Simulation summary

GGA-PBEsol predicts that Ag2HPS4 [P1] has a hole mass (harmonic mean over directions) of 1.190 m_e, a shear modulus (Hill average) of 10.48 GPa, a Young's modulus (Hill average) of 28.28 GPa, a Poisson's ratio (Hill average) of 0.349 and a longitudinal speed of sound in a polycrystal of 3.303 km/s.
HSE gives HgSnSTe [C2/m] a calculated band gap of 0.0 eV.
r²SCAN predicts that GeSiC2 [P-4m2] (pressure: 10 GPa) has a volume of 11 Å³/atom.
HSE predicts that magnesium silicon arsenide (MgSiAs2) [Pna21] has a calculated band gap of 2.1 eV. Experiment gives MgSiAs2 (I-42d) a band gap of 1.83 eV.
GGA-PBEsol predicts that SiSn [P63mc] (-0.5% biaxial strain in the (0001) plane) has a lowest optical phonon at the zone centre (negative if imaginary) of 34.74 cm⁻¹.
r²SCAN gives the magnesium zinc selenide MgZn3Se4 [P-4m2] a formation energy of -1.0 eV/atom.
r²SCAN predicts that Mg2LaZn2 intermetallic [I4/mmm] (ε_biax = -2% in the (110) plane) has a strain normal to the (110) plane of 1.586 %.
SCAN+rVV10 gives BiSeO [I4/mmm] (uniaxially strained by +2% along [001], zero transverse strain) an energy relative to the unstrained cell of 2.618 meV/atom and a uniaxial stress, positive in tension of 2.264 GPa.
SevenNet-l3i5 (machine-learned potential) predicts that TaNi2Cu intermetallic [I-4m2] has a formation energy of -0.2 eV/atom.
DFT-LDA predicts that AlSCl [P3m1] (uniaxial strain ∥ [1-100]: +1%) has a lowest optical phonon at the zone centre (negative if imaginary) of 68.62 cm⁻¹.
PBE0 predicts that wurtzite InN [P63mc] (-1.5% biaxial strain in the (10-10) plane) has a calculated smallest direct gap of 1.300 eV. When unstrained InN (P63mc) is measured, the band gap is 0.7 eV (300 K, direct).
HSEsol gives KGaSnSeS3 [P1] (remark: without LO-TO splitting) a highest zone-center phonon of 379 cm-1.
GGA-PBEsol predicts that BaRhSbO6 [P312] has an elastic constant C44 of 33.02 GPa, a largest spin moment on one atom of 0.913 μB, a Poisson's ratio (Hill average) of 0.328, a longitudinal speed of sound in a polycrystal of 5.043 km/s, a transverse speed of sound in a polycrystal of 2.552 km/s and an elastic Debye temperature of 343.4 K.
PET-MAD-S 1.6 (machine-learned potential) predicts that the lanthanum copper arsenide LaCuAs [P63/mmc] has a volume of 21 Å³/atom.
PET-OMat-S (machine-learned potential) gives B2Al4AsSb5 [P3m1] a formation energy of 0.1 eV/atom.
GGA-PBEsol predicts that the potassium barium bismuth oxide KBa2BiO5 [Immm] has an elastic Debye temperature of 262.3 K.